Relaxed structures from a DFT study of Mo on Ga's site in Ga2O3 (C2/m); tetrahedral Ga site

They can include metastable forms, forms that only their symmetry keeps from distorting, and reference structures, such as a clean host or a free molecule. Many lattices were held, and may come from another functional.

A supercell with the defect (63 Ga, 1 Mo and 96 O atoms, charge +1, net moment 2 μB), relaxed in r2SCAN:
160
Lattice="0 -12.1863 0 10.8849 0 5.6579 -2.7817 -6.0931 11.3065" pbc="T T T"
O -0.268 -10.707 1.395
O -0.295 -7.618 1.374
O -0.295 -4.569 1.374
O -0.268 -1.481 1.394
Mo 0.925 -12.187 1.745
Ga 0.71 -9.121 1.674
Ga 0.699 -6.094 1.664
Ga 0.71 -3.066 1.673
O 3.47 -10.712 2.187
O 3.558 -7.626 2.21
O 3.559 -4.561 2.21
O 3.47 -1.475 2.187
O 1.179 -6.093 3.436
O 1.161 -9.157 3.455
O 1.16 -3.029 3.455
O 1.218 -12.186 3.586
Ga 4.014 -10.667 3.971
Ga 4.046 -7.619 3.986
Ga 4.046 -4.568 3.985
Ga 4.014 -1.519 3.971
O 5.022 -12.187 4.246
O 5.029 -9.156 4.252
O 5.04 -6.093 4.274
O 5.029 -3.03 4.252
Ga 6.938 -12.186 4.603
Ga 6.945 -9.143 4.607
Ga 0.822 -7.608 4.6
Ga 6.955 -6.093 4.6
Ga 0.822 -4.578 4.6
Ga 6.945 -3.043 4.607
Ga 0.793 -13.754 4.714
Ga 0.794 -10.618 4.714
O 2.705 -13.719 5.316
O 8.85 -12.186 5.304
O 2.705 -10.654 5.316
O 8.854 -9.155 5.307
O 2.707 -7.619 5.295
O 8.844 -6.093 5.298
O 2.707 -4.567 5.295
O 8.854 -3.031 5.307
O 6.777 -10.669 6.008
O 0.646 -9.126 6.029
O 6.79 -7.625 6.007
O 0.657 -6.093 5.994
O 6.79 -4.561 6.007
O 0.646 -3.06 6.029
O 6.776 -1.518 6.008
O 0.641 -12.186 6.052
Ga 2.546 -12.186 6.726
Ga 8.656 -10.674 6.694
Ga 2.558 -9.134 6.715
Ga 8.675 -7.62 6.698
Ga 2.551 -6.093 6.695
Ga 8.675 -4.567 6.698
Ga 2.558 -3.053 6.714
Ga 8.655 -1.513 6.694
O -1.693 -13.708 7.027
O 4.454 -12.186 7.029
O -1.693 -10.664 7.027
O 4.464 -9.135 7.031
O -1.688 -7.616 7.031
O 4.462 -6.093 7.032
O -1.688 -4.57 7.031
O 4.464 -3.051 7.031
Ga -0.706 -15.23 7.322
Ga 5.446 -13.708 7.329
Ga -0.709 -12.186 7.348
Ga 5.446 -10.664 7.328
Ga -0.706 -9.142 7.322
Ga 5.46 -7.614 7.325
Ga -0.687 -6.093 7.287
Ga 5.46 -4.572 7.325
O 2.192 -13.716 7.871
O 8.327 -12.187 7.868
O 2.191 -10.657 7.871
O 8.35 -9.153 7.86
O 2.196 -7.612 7.861
O 8.325 -6.094 7.859
O 2.196 -4.574 7.861
O 8.349 -3.034 7.86
O -0.204 -15.214 9.088
O 5.927 -13.705 9.102
O -0.217 -12.186 9.113
O 5.927 -10.667 9.102
O -0.204 -9.159 9.088
O 5.931 -7.618 9.101
O -0.19 -6.093 9.055
O 5.931 -4.567 9.101
Ga 8.796 -9.142 9.645
Ga 2.688 -7.62 9.629
Ga 8.794 -6.093 9.637
Ga 2.688 -4.566 9.629
Ga 8.796 -3.044 9.645
Ga 2.652 -13.71 9.65
Ga 8.777 -12.186 9.653
Ga 2.652 -10.662 9.65
O 3.663 -15.225 9.936
O 9.798 -13.701 9.929
O 3.647 -12.186 9.937
O 9.798 -10.672 9.929
O 3.663 -9.147 9.936
O 9.794 -7.617 9.931
O 3.667 -6.093 9.941
O 9.794 -4.569 9.931
Ga -0.543 -16.741 10.192
Ga -0.543 -7.632 10.191
Ga 5.573 -15.228 10.26
Ga -0.578 -13.705 10.268
Ga 5.557 -12.186 10.266
Ga -0.578 -10.668 10.268
Ga 5.573 -9.144 10.26
Ga 5.579 -6.093 10.259
O 1.343 -16.749 10.94
O 1.343 -7.624 10.94
O 7.46 -15.228 10.954
O 1.311 -13.715 10.958
O 7.446 -12.186 10.96
O 1.311 -10.658 10.958
O 7.46 -9.145 10.954
O 7.462 -6.093 10.954
O -0.665 -6.093 11.545
O -0.748 -15.246 11.657
O 5.388 -13.713 11.671
O -0.745 -12.187 11.667
O 5.388 -10.659 11.671
O -0.749 -9.127 11.657
O 5.404 -7.619 11.663
O 5.404 -4.567 11.663
Ga 1.24 -6.093 12.292
Ga 1.137 -15.237 12.351
Ga 7.275 -13.71 12.363
Ga 1.142 -12.187 12.363
Ga 7.275 -10.663 12.363
Ga 1.137 -9.137 12.351
Ga 7.288 -7.617 12.355
Ga 7.288 -4.57 12.355
O 3.044 -15.249 12.703
O 3.05 -12.187 12.693
O 3.044 -9.124 12.703
O 3.09 -6.093 12.705
Ga 4.086 -16.747 12.982
Ga 4.044 -13.714 12.976
Ga 4.044 -10.658 12.976
Ga 4.085 -7.626 12.982
O 6.932 -15.238 13.521
O 6.928 -12.187 13.522
O 6.933 -9.135 13.521
O 6.93 -6.094 13.518
O 4.537 -16.758 14.761
O 4.522 -13.716 14.753
O 4.522 -10.656 14.753
O 4.537 -7.615 14.761
Ga 7.405 -15.239 15.297
Ga 7.401 -12.187 15.297
Ga 7.405 -9.134 15.297
Ga 7.406 -6.093 15.292
O 8.413 -16.76 15.595
O 8.399 -13.712 15.586
O 8.399 -10.661 15.586
O 8.413 -7.613 15.595

A supercell with the defect (35 Ga, 1 Mo and 54 O atoms, charge +1, net moment 2 μB), relaxed in HSE06:
90
Lattice="0 9.1259 0 7.529 4.563 -5.6313 -10.8985 0 -5.6559" pbc="T T T"
O -3.631 6.046 -9.902
O -3.652 9.124 -9.917
O -3.632 12.201 -9.903
Mo -2.47 4.559 -9.554
Ga -2.655 7.621 -9.622
Ga -2.655 10.626 -9.623
O -5.899 4.562 -9.083
O 0.136 6.045 -9.095
O -5.878 7.596 -9.092
O 0.203 9.127 -9.079
O -5.877 10.655 -9.092
O 0.135 12.208 -9.095
O -2.219 7.588 -7.843
O -2.22 10.663 -7.843
O -2.164 4.562 -7.726
Ga -5.462 4.563 -7.302
Ga 0.66 6.081 -7.314
Ga -5.421 7.599 -7.319
Ga 0.682 9.127 -7.304
Ga -5.421 10.653 -7.319
Ga 0.66 12.172 -7.314
O -4.446 3.055 -7.016
O 1.66 4.564 -7.039
O -4.446 6.071 -7.019
O 1.663 7.596 -7.034
O -4.449 9.126 -7.01
O 1.663 10.658 -7.034
Ga -8.656 1.537 -6.773
Ga -8.656 7.59 -6.773
Ga -8.692 4.563 -6.711
Ga 3.579 4.563 -6.689
Ga 3.587 7.603 -6.686
Ga -2.536 9.125 -6.695
Ga 3.586 10.648 -6.687
Ga -2.564 3 -6.584
Ga -2.565 6.125 -6.585
O -6.773 1.528 -6.03
O -0.661 3.035 -5.987
O -6.806 4.563 -6.014
O 5.493 4.563 -5.992
O -0.661 6.091 -5.988
O -6.772 7.596 -6.028
O 5.497 7.595 -5.991
O -0.663 9.126 -6.005
O 5.497 10.657 -5.991
O -8.782 9.127 -5.396
O -8.858 3.031 -5.3
O -8.858 6.094 -5.3
O 3.423 6.081 -5.281
O -2.715 7.611 -5.259
O 3.439 9.125 -5.286
O -2.715 10.64 -5.258
O 3.423 12.171 -5.281
O -2.73 4.563 -5.237
Ga -6.881 9.126 -4.661
Ga -6.981 3.039 -4.607
Ga -0.823 4.563 -4.567
Ga -6.981 6.087 -4.606
Ga 5.3 6.075 -4.598
Ga -0.804 7.609 -4.578
Ga 5.328 9.125 -4.597
Ga -0.804 10.643 -4.577
Ga 5.299 12.176 -4.599
O -5.072 3.029 -4.264
O 1.089 4.563 -4.279
O -5.071 6.095 -4.265
O 1.103 7.607 -4.274
O -5.03 9.125 -4.26
O 1.103 10.644 -4.274
Ga -4.054 1.528 -3.964
Ga 2.074 3.047 -3.996
Ga -4.098 4.562 -3.965
Ga 2.075 6.079 -3.996
Ga -4.054 7.597 -3.964
Ga 2.091 9.126 -4.005
O -1.151 3.036 -3.423
O -1.15 6.092 -3.423
O -1.149 9.126 -3.428
O -3.591 1.521 -2.201
O 2.563 3.057 -2.228
O -3.609 4.563 -2.205
O 2.564 6.07 -2.227
O -3.591 7.605 -2.201
O 2.585 9.127 -2.244
Ga -0.685 3.038 -1.652
Ga -0.685 6.09 -1.652
Ga -0.687 9.127 -1.656
O 0.313 1.518 -1.361
O 0.3 4.564 -1.369
O 0.313 7.61 -1.361
